Task: estimate the PBEsol result for HfTiVTa2C5 (No. 6).
Answer: atomic volume 10.6 Å³/atom

Task: estimate the PBEsol result for Rb2OsCl4Br2 (No. 139).
Answer: atomic volume 27.8 Å³/atom

Q: What does PET-OMat-S (machine-learned potential) give for MnFe4Ni5 intermetallic (No. 83)?
A: The atomic volume is 11.3 Å³/atom.

Q: What does PBEsol give for K5Na3O4 (Imm2)?
A: The atomic volume is 21.6 Å³/atom.

Q: What does PBEsol give for Sr2PbGe2 (strontium lead germanide) (No. 65)?
A: The atomic volume is 28.1 Å³/atom.

Task: estimate the MACE-MPA-0 (machine-learned potential) result for ReSeTe (No. 216).
Answer: atomic volume 22.9 Å³/atom

Task: estimate the rVV10 result for MnNiS4 (manganese nickel sulfide) (No. 12).
Answer: atomic volume 17.1 Å³/atom

Q: What does MACE-MPA-0 (machine-learned potential) give for TaB (tantalum boride) (No. 11)?
A: The atomic volume is 11.3 Å³/atom.
As measured, TaB (Cmcm) has a volume of 11.21 Å³/atom (diffraction).

Q: What does PET-MAD-S 1.6 (machine-learned potential) give for Ti2BN (No. 63)?
A: The atomic volume is 10.0 Å³/atom.

Task: estimate the r²SCAN+D3(BJ) result for Nb9TeSe5 (No. 42).
Answer: atomic volume 19.8 Å³/atom

Task: estimate the MACE-MPA-0 (machine-learned potential) result for Ni12ZnGe3 (nickel zinc germanide) (No. 229).
Answer: atomic volume 11.4 Å³/atom

Task: estimate the MACE-MPA-0 (machine-learned potential) result for LaOH (No. 166).
Answer: atomic volume 15.7 Å³/atom

Task: estimate the r2SCAN result for ordered Ta0.5Nb1.5NiSi2 (No. 8).
Answer: atomic volume 14.1 Å³/atom

Task: estimate the HSE06 result for LiScZrCoCu2Al3 (No. 6).
Answer: atomic volume 15.8 Å³/atom

Q: What does r2SCAN give for Pb5S4Se (I4/m)?
A: The atomic volume is 27.2 Å³/atom.

Task: estimate the PBEsol result for LaScO3 (R3c).
Answer: atomic volume 13.2 Å³/atom
In the lab, LaScO3 (Pnma) shows a volume of 13.31 Å³/atom (diffraction).

Q: What does HSE12 give for ZrPd6In intermetallic (No. 123)?
A: The atomic volume is 15.9 Å³/atom.

Task: estimate the r2SCAN result for Ba4Cu4Co2O4SeS3 (Amm2) (remark: doubtful).
Answer: atomic volume 17.5 Å³/atom

Task: estimate the PET-OMAD-S+D3(BJ) (machine-learned potential) result for HfNH (No. 216).
Answer: atomic volume 9.7 Å³/atom

Q: What does MACE-MPA-0 (machine-learned potential) give for Ag5Cu3 intermetallic (No. 107)?
A: The atomic volume is 15.8 Å³/atom.

Task: estimate the SevenNet-l3i5 (machine-learned potential) result for CsVMo2O8 (cesium vanadium molybdenum oxide) (No. 164).
Answer: atomic volume 20.5 Å³/atom
When it is measured, the volume is 18.45 Å³/atom (diffraction).

Task: estimate the r2SCAN result for MgCd2Se2Te (No. 156).
Answer: atomic volume 30.0 Å³/atom

Task: estimate the LDA result for Mg2Al2S3Te2 (P-3m1).
Answer: atomic volume 23.3 Å³/atom

Task: estimate the LDA result for Li2GeS3 (No. 44).
Answer: atomic volume 19.0 Å³/atom

Q: What does PET-MAD-S 1.6 (machine-learned potential) give for ordered V2Al0.25Ga0.75 (No. 71)?
A: The atomic volume is 13.8 Å³/atom.

Task: estimate the PBEsol result for CsTl2NbSe4 (cesium thallium niobium selenide) (No. 121).
Answer: atomic volume 32.5 Å³/atom

Q: What does r2SCAN give for Ca2RhAl intermetallic (No. 160)?
A: The atomic volume is 28.9 Å³/atom.

Q: What does MACE-MPA-0 (machine-learned potential) give for V3W3Mo intermetallic (No. 2)?
A: The atomic volume is 15.1 Å³/atom.

Q: What does PBEsol give for Ni9Al2Si (nickel aluminum silicide) (No. 123)?
A: The atomic volume is 10.7 Å³/atom.

Q: What does r2SCAN give for RbScS2 (R3m)?
A: The atomic volume is 24.4 Å³/atom.
When RbScS2 (R-3m) is measured, the volume is 23.98 Å³/atom (293 K, diffraction).

Q: What does r2SCAN give for Zr3PtNi2Zn3 intermetallic (No. 189)?
A: The atomic volume is 16.1 Å³/atom.

Task: estimate the PET-OMat-S (machine-learned potential) result for Au3Ag intermetallic (No. 187).
Answer: atomic volume 17.9 Å³/atom